With PET-OMat-S (machine-learned potential), we obtain for tetragonal CuZn2AlSe4 (space group No. 121) an elastic constant C44 of 39.09 GPa, a Poisson's ratio (Hill average) of 0.293, a longitudinal speed of sound in a polycrystal of 4.484 km/s, a transverse speed of sound in a polycrystal of 2.426 km/s and an elastic Debye temperature of 283.9 K.
With LDA, we obtain for trigonal ScYAlN3 (space group No. 156) (remark: doubtful: the gap is so narrow that the bands may be inverted) a hole mass (harmonic mean over directions) of 0.429 m_e.
With MACE-MPA-0 (machine-learned potential), we obtain for Cu2AgSn (space group Fm-3m) (+1.5% shear strain between [110] and [001]) an energy relative to the unstrained cell of 0.537 meV/atom and a shear stress of 0.713 GPa.
With PBEsol, we obtain for Ta2O5 (space group Pmmn) (+1% biaxial strain in the (001) plane) a calculated band gap of 1.9 eV. When unstrained Ta2O5 (Amm2) is measured, the band gap is 4.0 eV (powder, diffuse reflectance).
Calculations on Li2SrGa2 (space group I4/mmm) (+3% biaxial strain in the (001) plane, other dimensions held) with PBEsol (remark: without LO-TO splitting) yield a top optical phonon of 324 cm⁻¹.
Calculations on GeFe2O4 (space group Fd-3m) with HSE06 yield a net moment of 1.1 μB per atom.
With MACE-MPA-0 (machine-learned potential), we obtain for rhombohedral RuCoSi4 (space group No. 166) an elastic constant C11 of 197.9 GPa, an elastic constant C12 of 142.5 GPa, an elastic constant C13 of 149.4 GPa, an elastic constant C33 of 218.6 GPa and an elastic constant C44 of 30.07 GPa.
Calculations on Zn2V2SiO7 (space group P-421m) with r2SCAN yield a largest spin moment on one atom of 1.800 μB.
Calculations on orthorhombic Al3Ga5N8 (space group No. 25) with r2SCAN yield a mean electron mass of 0.23 electron masses.
Calculations on tetragonal Cu2ZnSnSe4 (space group No. 121) (+4.5% equibiaxial strain in (001)) with PBEsol yield an energy relative to the unstrained cell of 15.98 meV/atom and a mean in-plane stress, positive in tension of 2.356 GPa.
Calculations on monoclinic Ag2SrSnS4 (space group No. 12) with r2SCAN (remark: doubtful) yield a density of states within about 0.2 eV of the Fermi level of 0.135 states/eV per atom.
Calculations on trigonal In3GaTe2Se2 (space group No. 156) with PBE+D3(BJ) (remark: doubtful: the gap is so narrow that the bands may be inverted) yield a mean electron mass of 0.05 electron masses.
With Stillinger-Weber (force field), we obtain for trigonal Cd3SSeTe (space group No. 156) (-1% equibiaxial strain in (11-20)) an energy relative to the unstrained cell of 1.788 meV/atom and a mean in-plane stress, positive in tension of -1.015 GPa.
Calculations on hexagonal HoMn6Sn4Ge2 (space group No. 191) with PBE yield a lattice constant a of 5.341 Å and a lattice constant c of 8.707 Å.
Calculations on a two-dimensional crystal of Cu2WS2Se2 (strained +0.8% along both in-plane axes) with PW91 (remark: doubtful) yield an ionization potential of 5.5 eV.
Calculations on hexagonal GeZnSSe (space group No. 187) (at the lattice parameters of SnZnSSe) with rev-vdW-DF2 (remark: doubtful: the gap is so narrow that the bands may be crossed or inverted) yield a calculated band gap of 0.0 eV.
With rSCAN, we obtain for Au3CdSn (space group P3m1) (+3.6% shear strain between [11-20] and [0001]) a calculated band gap of 0.0 eV.
With PBE, we obtain for tetragonal W6RuPt (space group No. 123) a density of states within about 0.2 eV of the Fermi level of 0.915 states/eV per atom.
With PBE, we obtain for monoclinic CoNiGeSi (space group No. 6) ([001] axis strained uniaxially by +2%) a volume of 13 Å³ per atom.
Calculations on rock-salt TiN (space group Fm-3m) (+2% biaxial strain in the (001) plane) with LDA yield a density of states within about 0.2 eV of the Fermi level of 0.416 states/eV per atom, a mean Fermi velocity of 7.097 10⁵ m/s, an energy relative to the unstrained cell of 16.22 meV/atom and a mean in-plane stress, positive in tension of 13.89 GPa.
Calculations on β-Si3N4 (space group No. 176) with PBEsol yield a lattice constant a of 7.648 Å, a lattice constant c of 2.919 Å, a density of 3.151 g/cm³ and a mean distance to the nearest neighbour of 1.741 Å. In the lab, it shows a = 7.608, c = 2.911 Å (β (hP14)) and a density of 3.2 g/cm³ (β, whisker).
Calculations on monoclinic GeSi3O8 (space group No. 12) with r2SCAN+rVV10 yield a calculated band gap of 4.3 eV.
Calculations on monoclinic Cd4HfSnO8 (space group No. 10) (-0.5% equibiaxial strain in (010)) with PBE yield an energy relative to the unstrained cell of 0.616 meV/atom and a mean in-plane stress, positive in tension of -1.257 GPa.
Calculations on IrCu6Al (space group R-3m) (-1% biaxial strain in the (0001) plane) with LDA yield a density of states within about 0.2 eV of the Fermi level of 0.494 states/eV per atom, an energy relative to the unstrained cell of 2.822 meV/atom and a mean in-plane stress, positive in tension of -3.659 GPa.
Calculations on PtSSe (space group P3m1) (P3m1 order with 38% unlike pairs) with PBE+D3(BJ) yield an energy of formation of -0.4 eV per atom.
With PBEsol, we obtain for trigonal TiSn2SiO8 (space group No. 156) a mean electron mass of 0.73 electron masses.
Calculations on hexagonal MgIr6Ga6 (space group No. 191) with PBE yield a density of states within about 0.4 eV of the Fermi level of 0.619 states/eV per atom.
With PBE, we obtain for monoclinic MgCo2Sn2S2 (space group No. 12) a density of states within about 0.2 eV of the Fermi level of 0.483 states/eV per atom, a spin polarisation near the Fermi level of 5.71 % and a largest spin moment on one atom of 0.476 μB.
With PBE, we obtain for GaAl2PAs2 (space group Cm) (-2.25% biaxial strain in the (001) plane, other dimensions held) a mean electron mass of 0.34 electron masses.
Calculations on hexagonal W3ReS8 (space group No. 187) (pressurized to 1.5 GPa) with r2SCAN yield a density of states within about 0.4 eV of the Fermi level of 0.233 states/eV per atom.
With MACE-MPA-0 (machine-learned potential), we obtain for cubic Y3InO (space group No. 221) a bulk modulus of 71 GPa.
Calculations on MgAl2CGe (space group P3m1) (at 1.5 GPa) with r2SCAN yield a lattice constant a of 3.731 Å, a lattice constant c of 6.249 Å, a density of 3.591 g/cm³, a mean distance to the nearest neighbour of 2.267 Å, a shortest distance from C to its first shell of neighbours of 2.057 Å and a longest distance from C to its first shell of neighbours of 2.180 Å.